Benchmark for C15 HfW2 (Fd-3m)

Lattice constant a. Measurements give 7.556 Å (MgCu2 type). Calculations give 7.542 Å with PBEsol, 7.618 Å with PBE and 7.587 Å with r2SCAN.

Volume. Experiment gives 18.28 Å³/atom (diffraction), 18.08 Å³/atom (diffraction) and 18.23 Å³/atom (diffraction). Calculations give 17.88 Å³/atom with PBEsol, 18.48 Å³/atom with SevenNet-l3i5 (machine-learned potential), 17.49 Å³/atom with LDA, 18.31 Å³/atom with optB88-vdW, 18.52 Å³/atom with MACE-MPA-0 (machine-learned potential), 18.41 Å³/atom with PET-OMat-S (machine-learned potential), 18.78 Å³/atom with RPBE, 18.05 Å³/atom with r2SCAN+rVV10, 18.32 Å³/atom with r2SCAN-L, 18.19 Å³/atom with r2SCAN, 18.71 Å³/atom with rVV10+SOC, 18.42 Å³/atom with PBE, 18.18 Å³/atom with HSE06 and 18.48 Å³/atom with PW91.

Density. In the lab it is 16.8 g/cm³ (approximate) and 17.03 g/cm³ (Cu2Mg type). Calculations give 16.61 g/cm³ with r2SCAN, 16.91 g/cm³ with PBEsol, 16.75 g/cm³ with r2SCAN+rVV10 and 16.4 g/cm³ with PBE.